ZnAu7 [#10], +1.5% uniaxial strain along [010], other dimensions held / PBE / calculated band gap: 0.00 eV
AuCuTe2 [#166] / PBEsol / calculated band gap: 0.00 eV
Na2NbNO6 [R32] / PBE0 / calculated band gap: 4.17 eV
TiNi4GeO8 [#216] / r2SCAN / calculated band gap: 1.90 eV
rutile germanium dioxide, +1% biaxial strain in the (001) plane, other dimensions held / PBE+D3(BJ)-ATM / calculated band gap: 1.20 eV [measured: unstrained GeO2 (rutile, P42/mnm): band gap 4.68 eV (10 K, optical absorption)]
CdZn3S4 [P3m1], -0.75% biaxial strain in the (10-10) plane / PBE / calculated band gap: 1.55 eV [measured: Cd0.25Zn0.75S (alloy, P63mc): band gap 3.2 eV (film, optical absorption)]
Cs2Tl2Br3F3 [R3m] / HSE06 / calculated band gap: 2.85 eV
SnSi2O6 [C2], -1.5% uniaxial strain along [100] / PBE0@PBE / calculated band gap: 5.85 eV
lanthanum niobate [#88], at 5 GPa / r2SCAN / calculated band gap: 4.62 eV [measured: LaNbO4 (C2/c): optical gap 4.35 eV (from a fit that allows for excitons, at an unstated temperature, by diffuse reflectance, on a powder)]
Ti7CN6 [#166], -1.2% uniaxial strain along [1-100] / r2SCAN / calculated band gap: 0.00 eV
wurtzite gallium phosphide / GW (G₀W₀@PBE) / calculated band gap: 1.91 eV [measured: GaP (P63mc): band gap 2.19 eV (nanostructure, film, 10 K, photoluminescence excitation)]
zincblende gallium nitride [#216], +1.5% uniaxial strain along [111] / PBE0@PBE / calculated band gap: 3.53 eV [measured: unstrained GaN (zincblende, F-43m): band gap 3.23 eV (298 K)]
Nb7TaC8 [#42], on the lattice of TaNb7N8 / PBEsol / calculated band gap: 0.00 eV
Sn2Cs2Cl3Br3 [#25], -2.4% biaxial strain in the (001) plane / r2SCAN / calculated band gap: 0.78 eV [measured: unstrained CsSnCl1.5Br1.5 (alloy, Pm-3m): band gap 2.26 eV (diffuse reflectance)]
GaIn5N6 [#156], -2% uniaxial strain along [11-20] / PBEsol+D3(BJ) / calculated band gap: 0.00 eV
HfTiSrBaO6 [#82], +2% biaxial strain in the (110) plane, other dimensions held / SCAN / calculated band gap: 2.87 eV